First-principles data

PBEsol+D3(BJ) run on Bi2SSeTe [R3m] finished: calculated lowest direct bandgap = 0.757 eV
AM05 run on RbLaO2 [R-3m] finished: calculated lowest direct bandgap = 3.476 eV
GGA-PBE run on sapphire (Al2O3) finished: calculated lowest direct bandgap = 5.975 eV [observed: band gap = 8.7 eV (α, single crystal)]
revPBE+D3(BJ) run on In2SeS [P3m1], nanosheet, N = 3 layers finished: calculated lowest direct bandgap = 1.047 eV
PBE0@PBE run on Mg2PBr [R3m] finished: calculated lowest direct bandgap = 1.847 eV
WC run on BAlNP [R3m], (11-20) surface plane, film thickness 7.9 Å finished: calculated lowest direct bandgap = 1.309 eV
PBE0@PBE run on B1 KCl finished: calculated lowest direct bandgap = 7.368 eV [observed: band gap = 8.4 eV (direct)]
GLLB-SC run on zinc-blende InP, (110) surface plane, film thickness 12.6 Å finished: calculated lowest direct bandgap = 1.942 eV [observed: bulk InP (F-43m): band gap = 1.35 eV (300 K)]
GGA-PBEsol run on InGaAlSb3 [Imm2], (100) surface plane, film thickness 11.1 Å finished: calculated lowest direct bandgap = 0.569 eV
PBEsol0 run on GeSSe [P3m1], nanosheet, 1L nanosheet finished: calculated lowest direct bandgap = 2.061 eV
HSEsol run on TiPtSi [F-43m], (110) surface plane, film thickness 10.4 Å (remark: doubtful: the step to a band edge, which was taken from another method's bands, may not hold here) finished: calculated lowest direct bandgap = 0.527 eV
HSE run on BiSbS3 [Cm] finished: calculated lowest direct bandgap = 1.242 eV
GGA-PBEsol run on InGa2P3 [Imm2], (010) surface plane, film thickness 5.9 Å finished: calculated lowest direct bandgap = 0.827 eV
HSE06@PBE run on zinc-blende CdS, (110) surface plane, film thickness 18.6 Å finished: calculated lowest direct bandgap = 2.250 eV [observed: bulk CdS (cubic, F-43m): band gap = 2.41 eV]
PBE0@PBE run on In2TeS [Pmn21] finished: calculated lowest direct bandgap = 2.130 eV
GGA-PBEsol run on SnSiO4 [Cmmm], (010) surface plane, film thickness 12.9 Å finished: calculated lowest direct bandgap = 1.565 eV
GGA-PBE run on Y2ScInN4 [Cm], (010) surface, 6.8 Å film finished: calculated lowest direct bandgap = 0.720 eV
HSE run on SbBr3 [C2/m], nanosheet, 1L nanosheet finished: calculated lowest direct bandgap = 3.387 eV
HSE06@PBE run on CdZnSeTe [R3m] finished: calculated lowest direct bandgap = 1.350 eV
WC run on body-centered tetragonal ZnO, (100) surface plane, film thickness 5.5 Å finished: calculated lowest direct bandgap = 1.739 eV [observed: bulk ZnO (P63mc): band gap = 3.35 eV (300 K)]
HSE06@PBE run on WMoS4 [Pmmn], nanosheet, N = 2 layers finished: calculated lowest direct bandgap = 2.199 eV [observed: bulk WMoS4 (alloy, P63/mmc): smallest direct gap = 1.92 eV (80 K, reflectance)]
HSE06@PBE run on LiAlS2 [R3m], (11-20) surface plane, film thickness 3.8 Å finished: calculated lowest direct bandgap = 4.655 eV
HSE06@PBE run on Na4OBr2 [I4/mmm], (001) surface plane, film thickness 14.5 Å finished: calculated lowest direct bandgap = 3.770 eV
HSE06@PBE run on Li4Cl3Br [C2/m] finished: calculated lowest direct bandgap = 6.835 eV
TPSS run on AuTlI4 [P21/c], nanosheet, 1L nanosheet finished: calculated lowest direct bandgap = 0.817 eV
GGA-PBE run on BaSrHgAs2 [P3m1], (11-20) surface plane, film thickness 9.2 Å finished: calculated lowest direct bandgap = 0.851 eV
AM05 run on InGaZnO4 [R3m], (11-20) surface, 8.3 Å film finished: calculated lowest direct bandgap = 1.633 eV [observed: bulk InGaZnO4 (R-3m): band gap = 3.5 eV (single crystal)]
vdW-DF2 run on Pb4SnSe4Te [R3m] finished: calculated lowest direct bandgap = 0.394 eV [observed: Pb4SnSe4Te (alloy, Fm-3m): band gap = 0.14 eV (300 K, handbook value)]
optB88-vdW run on NaS2 [I-42d] finished: calculated lowest direct bandgap = 2.003 eV
HSE06@PBE run on 4H-ZnSe [P63mc] finished: calculated lowest direct bandgap = 2.337 eV [observed: ZnSe (F-43m): band gap = 2.58 eV (298 K)]
GGA-PBEsol run on GaN, (110)-oriented film, thickness ≈ 10 Å, In substituted for the outermost Ga finished: calculated lowest direct bandgap = 0.190 eV
GGA-PBEsol run on w-AlN, (10-10) surface plane, film thickness 5.4 Å finished: calculated lowest direct bandgap = 2.687 eV [observed: bulk AlN (adamantine, P63mc): band gap = 6.2 eV (300 K)]